When WMoCSi (space group P3m1, trigonal) ((0001) biaxial strain, ε = +1%) is calculated with GGA-PBEsol, the cell volume per atom is 12.5 Å3/atom.

We ran PET-OMat-S (machine-learned potential) on LaGaAs (space group I4̄m2, tetragonal) ((100) biaxial strain, ε = -2%) and found that its cell volume per atom is 23.8 Å3/atom.

When Al2SeS (space group P-6m2) (-3.6% biaxial strain in the (0001) plane) is calculated with PBE+D3(BJ), the out-of-plane strain normal to (0001) is 1.736 %.

When an isolated sheet of MoW₃S₂Se₆ (+3% equibiaxial in-plane strain) is calculated with PW91, the calculated smallest direct gap is 1.261 eV.

When titanium dioxide (space group P3₁21, trigonal) is calculated with LDA, the calculated smallest direct gap is 3.594 eV. As measured, TiO2 (anatase, I41/amd) has a smallest direct gap of 3.5 eV.

We ran GGA-PBE on SiGe (space group I4̄m2, tetragonal) and found that its shear modulus (VRH average) is 54.63 GPa, its Hill-averaged Young's modulus is 131.8 GPa, its single-crystal elastic constant C11 is 155.7 GPa, its single-crystal elastic constant C12 is 22.41 GPa and its single-crystal elastic constant C13 is 47.16 GPa.

We ran GFN1-xTB (tight binding) on GeSi2N4 (space group P21/m) (+1% uniaxial strain along [001], other dimensions held) and found that its effective mass of electrons is 0.92 m0.

We ran LDA on W₂SSe₃ (space group P6̄m2, hexagonal) (P6̄m2 site ordering, fraction of unlike pairs = 20%) and found that its calculated smallest direct gap is 1.038 eV.

We ran GGA-PBEsol on FeCoPtNi (space group Pmmm, orthorhombic) ([001] axis strained uniaxially by +1.6%) and found that its electronic density of states near the Fermi level (within about 0.2 eV) is 0.720 states/eV per atom, its spin polarization near the Fermi level is -45.97 %, its largest on-site spin moment is 2.888 μ_B and its energy relative to the unstrained structure is 2.041 meV per atom.

We ran HSE06@PBE on 2H-zinc sulfide and found that its calculated band-gap energy is 3.20 eV. When it is measured, the band gap is 3.87 eV.

We ran r²SCAN on SnSi₇C₈ (space group Pm, monoclinic) (under +6.75% shear between [010] and [001]) and found that its min. optical phonon freq. at Γ (imag. as negative) is 125.9 1/cm, its ε∞ (isotropic average) is 7.024 and its n∞ (orientational average) is 2.650.

We ran GGA-PBEsol on V₄C₃N (space group Pm3̄m, cubic) (remark: without LO-TO splitting) and found that its highest-frequency Γ mode without LO–TO splitting is 659 1/cm.

When Si₂O₃H₂ (space group R3̄, rhombohedral) (uniaxially strained by +2.4% along [0001], zero transverse strain) is calculated with HSE06@PBE, the calculated band-gap energy is 8.19 eV.

We ran r²SCAN+rVV10 on NdVO₃ (space group Pm3̄m, cubic) (pressurized to 1.5 GPa) and found that its electronic density of states near the Fermi level (within about 0.2 eV) is 1.431 states/eV per atom, its spin polarization near the Fermi level is 99.51 % and its largest on-site spin moment is 3.086 μ_B.

We ran r²SCAN+D3(BJ) on TaWS₂Se₂ (space group P6̄m2, hexagonal) ((0001) biaxial strain, ε = +1.5%) and found that its out-of-plane strain normal to (0001) is -0.472 %.

We ran SevenNet-0+D3(BJ) (machine-learned potential) on K3NaTe2O8 (space group P-3m1) and found that its min. optical phonon freq. at Γ (imag. as negative) is -40.01 1/cm.

We ran GGA-PBE on C15 LaNi₂ ((110) biaxial strain, ε = +1%) and found that its cell volume per atom is 16.9 Å3/atom. Measurements on unstrained LaNi2 (Fd-3m) find a volume of 16.29 Å³/atom (diffraction).

We ran rSCAN on tin monoxide (space group Pmn2₁, orthorhombic) ([001] axis strained uniaxially by -2%) and found that its effective mass of electrons is 0.32 m0.

When HgPNI₂ (space group Amm2, orthorhombic) (pressurized to 4 GPa) is calculated with optB88-vdW, the harmonic mean of the directional hole effective masses is 0.723 m0.

We ran HSE on Al₆N₃P₂As (space group P3m1, trigonal) and found that its calculated band-gap energy is 0.00 eV.

When KLaZr2O6 (space group Amm2) is calculated with vdW-DF-cx, the calculated smallest direct gap is 3.450 eV.

When SnBi₂Te₄ (space group I4̄m2, tetragonal) is calculated with r²SCAN, the enthalpy of formation is -0.15 eV atom⁻¹. In experiments on SnBi2Te4 (R-3m), the formation enthalpy is -170.5 kJ/mol (298 K, EMF).

When InAlO3 (space group R3c) (+2% biaxial strain in the (0001) plane, other dimensions held) is calculated with GGA-PBE, the calculated smallest direct gap is 2.044 eV.

We ran GGA-PBE on RbSrFe4As4 (space group C2/m) and found that its electronic density of states near the Fermi level (within about 0.2 eV) is 0.758 states/eV per atom, its spin polarization near the Fermi level is -28.85 % and its largest on-site spin moment is 1.319 μ_B.

When Mg₃Y₂P₄ (space group P4̄3m, cubic) is calculated with r²SCAN, the enthalpy of formation is -0.93 eV atom⁻¹.

We ran PBE+U on Na₅MnO₅ (space group C2/c, monoclinic) ((001)-layered antiferromagnetic order) and found that its magnetic moment is 0.00 Bohr magnetons per atom.

We ran GFN1-xTB (tight binding) on SnSi₄C₅ (space group R3m, rhombohedral) ((101̄0) biaxial strain, ε = +1.5%) (remark: doubtful) and found that its effective mass of electrons is 0.67 m0.

When an isolated sheet of Ge₂BiSb₃Te₈ (+0.75% equibiaxial in-plane strain) is calculated with PBE0@PBE, the calculated smallest direct gap is 1.369 eV.

We ran GGA-PBE on IrNi₂Cu (space group P4/mmm, tetragonal) and found that its density is 12.73 g/cc and its mean nearest-neighbour distance is 2.577 Å.

We ran PBE0+D3(BJ) on TiYTa₂O₈ (space group C2, monoclinic) and found that its magnetic moment is 0.08 Bohr magnetons per atom.

When iron ditelluride (space group P3̄m1, trigonal) is calculated with r²SCAN (remark: doubtful: it includes the strain energy of another functional's geometry), the enthalpy of formation is 0.03 eV atom⁻¹. Experiment gives FeTe2 (Pnnm) a formation enthalpy of -17.2 kcal/mol, or -0.249 eV/atom (298 K).

When NiCu₂ (space group I4/mmm, tetragonal) ((001) biaxial strain, ε = -0.8%) is calculated with GGA-PBE, the min. optical phonon freq. at Γ (imag. as negative) is 152.1 1/cm.